Ge4 Pt1 Ti3 (space group Pm, #6) / GGA-PBEsol / E_form: -0.53 eV atom⁻¹
PbSrTiSnO6 (space group P4/mmm) / GGA-PBEsol / E_form: -2.35 eV atom⁻¹
In1 Te1 (space group Fm-3m, #225), -3% uniaxial strain along [001], other dimensions held / PW91 / density of states within about 0.2 eV of the Fermi energy: 0.488 states/eV per atom / Fermi-surface average of vF: 9.209 10⁵ m/s
1T-HfS2 (space group P-3m1) / GW (G₀W₀@PBE) / calculated Eg^dir: 2.849 eV
C1 Ge1 Mn2 Y1 (space group Cmcm, #63), spins alternating (100) planes / GGA-PBE / density of states within about 0.4 eV of the Fermi energy: 0.766 states/eV per atom / maximum local spin moment: 1.459 μB
ordered WS0.5Se1.5 (space group Pmn2_1, #31), -0.75% biaxial strain in the (001) plane / GFN1-xTB (tight binding) / hole effective mass (harmonic mean over directions): 0.781 m₀ / energy relative to the unstrained structure: 1.355 meV/atom / half-trace of the in-plane stress tensor (compression negative): -1.612 GPa
Cu3 Na1 O2 (space group R-3m, #166), at 2.5 GPa / HSE / calculated Eg^dir: 2.777 eV
RbNi4In6 (space group P-6m2) / SCAN / density of states within about 0.4 eV of the Fermi energy: 0.468 states/eV per atom
Mo1 W2 (space group P-3m1, #164), +1.5% biaxial strain in the (0001) plane, other dimensions held / SCAN / density of states within about 0.2 eV of the Fermi energy: 0.455 states/eV per atom / Fermi-surface average of vF: 8.242 10⁵ m/s
Co1 Ni1 Sn1 Zn1 (space group P4mm, #99), +1.2% biaxial strain in the (001) plane / GGA-PBE / volume per atom: 14.0 Å³/atom
Si2 W1 (space group Fddd, #70) / PET-OMat-S (machine-learned potential) / total-energy difference E − E_P6422: 315.3 meV/atom
O4 Sc2 Zn1 (space group Fd-3m, #227) / GGA-PBEsol / elastic constant C44: 90.15 GPa / Poisson's ratio νH in the Hill approximation: 0.297 / polycrystalline P-wave velocity: 7.724 km s⁻¹ / transverse acoustic velocity vT in polycrystalline form: 4.152 km s⁻¹ / Debye temperature from elastic constants: 606.2 K
As1 Ga3 In4 Sb6 (space group R3m, #160) / GGA-PBEsol / calculated energy band gap: 0.00 eV
Hf1 Mo1 O5 (space group I4mm, #107) / GGA-PBE / calculated Eg^dir: 1.015 eV
K2 Nb1 O6 Ta1 (space group P4mm, #99), +1% biaxial strain in the (001) plane / GGA-PBE / volume per atom: 13.3 Å³/atom
ilmenite-type MnSnO3 (space group R-3, #148), +2.25% shear strain between [11-20] and [0001] / GGA-PBEsol (remark: not the ground state) / net magnetization: 1.00 μB per atom
S1 Se3 Te2 Zn6 (space group P3m1, #156), at 1.5 GPa / PW91 / calculated Eg^dir: 0.392 eV
Co1 Fe1 Ni1 Pt1 (space group Pmmm, #47), +1.6% biaxial strain in the (010) plane, other dimensions held / LDA / net magnetization: 1.38 μB per atom; vs experimental value: unstrained Fe0.25Co0.25Ni0.25Pt0.25 (alloy, Fm-3m): saturation moment per atom = 1.456 μB (50 K, isothermal magnetization curve)
Al1 Cd1 Mg14 (space group P-6m2, #187) / SCAN (remark: doubtful: it includes the strain energy of another functional's geometry) / E_form: -0.03 eV atom⁻¹
cadmium thiogallate (CdGa2S4) / PBE+D3 / shear modulus (VRH average): 21.96 GPa / Hill-averaged Young's modulus: 56.18 GPa / elastic constant C11: 61.08 GPa / elastic constant C12: 30.65 GPa / elastic constant C13: 35.60 GPa
fluorite HfO2 / AM05 / shear modulus (VRH average): 117.5 GPa / Hill-averaged Young's modulus: 306.6 GPa / elastic constant C11: 579.4 GPa / elastic constant C12: 102.7 GPa / elastic constant C44: 70.06 GPa; vs experimental value: HfO2 (P21/c): shear modulus = 109.2 GPa (powder, sonic resonance at room temperature); HfO2 (monoclinic, P21/c): Young's modulus = 240 GPa (298 K)
ordered Ge1.5Si1.5N4 (space group Pm, #6) / MACE-MPA-0 (machine-learned potential) / volume per atom: 11.6 Å³/atom
Al4As3Sb (space group Amm2) / vdW-DF-C09 / electron band mass: 0.15 m₀
WFe2Al (space group Fm-3m) / HSE (remark: not the ground state) / maximum local spin moment: 0.962 μB